| compound | space group | functional | atomic volume [Å3/atom] | experiment |
|---|---|---|---|---|
| cubic W6PtAl | Pm-3, No. 200 | AM05 | 15.1 | - |
| KYS2 | P-3m1 | rMS-RPBEl | 27.4 | KYS2 (R-3m): volume 25.54 Å³/atom (293 K, diffraction) |